Compound  Symmetry  Functional  Mean atomic volume [Å3/atom]  observed
TlGdSe₂  R-3m  DFT-r2SCAN  29.7  -
ZnVO(SeO3)2  P21/c  r2SCAN+U  14.1  volume = 14.12 Å³/atom (293 K, diffraction)
CuAlSiSe₄  I-4  DFT-r2SCAN  23.3  -
YAlTeO₆  P-31c  DFT-r2SCAN  11.9  -
SrZr₄Te₈  C2/m  DFT-PBEsol  33.3  -
YMn₂B₆  Immm  DFT-r2SCAN  9.1  -
alpha-SrTa₂O₆  -  r2SCANh  13.1  volume = 13.12 Å³/atom (diffraction)
NbSe₅  Cmcm  r2SCAN+rVV10  25.0  -
Ag₇Au₂  P-31m  DFT-r2SCAN  17.3  -
MgCd₂ZnTe₄  I-4  DFT-r2SCAN  33.2  -
Hg2ZnS3  Cmc21  DFT-HSE06  23.7  -
SrZn₂As₂  P-3m1  DFT-r2SCAN  22.4  -
Ag2SiS3  Cc  DFT-r2SCAN  21.2  -
GeO₂  Fdd2  DFT-r2SCAN  15.3  GeO2 (P42/mnm): volume = 9.22 Å³/atom (diffraction)
Sc₄C₂As  Cmcm  DFT-r2SCAN  16.1  -
BaMn₂Ge₂  I4/mmm  DFT-r2SCAN  21.9  -
FeSi-type CrSi  -  DFT-PBEsol  11.8  volume = 12.33 Å³/atom (diffraction)
MnVO₄  C2/c  r2SCANh  12.0  -
SnVO₄  C2/m  DFT-r2SCAN  11.6  -
Sr₂Ca₂Sb₂O  I4/mmm  DFT-r2SCAN  27.8  -
Mn₃Ru₁₃  Amm2  DFT-r2SCAN  13.6  -
SrBi₂O₆  P-31m  r2SCAN+rVV10  15.8  volume = 15.77 Å³/atom (diffraction)
Re2C  R3m  DFT-r2SCAN  11.6  -
MgZnS₂  Pna2₁  r2SCAN+rVV10  20.9  -
ZB GaAs  -  r2SCAN+rVV10  22.5  volume = 22.59 Å³/atom (diffraction)
half-Heusler ScRhTe  -  r2SCAN+rVV10  20.4  -
CaMgSb2  Pnma  DFT-r2SCAN  28.0  -
Mg(ClO₄)₂  P2₁/c  r2SCAN+rVV10  12.5  volume = 12.82 Å³/atom (296 K, diffraction)
Dy₆TlSi₂  Immm  DFT-r2SCAN  26.1  -
L21 ScNi₂Al  -  DFT-r2SCAN  13.6  -
SrIr₃B₂  P6/mmm  DFT-r2SCAN  13.7  -
NaCu(SO₄)F  C2/c  r2SCAN+U+rVV10  11.3  -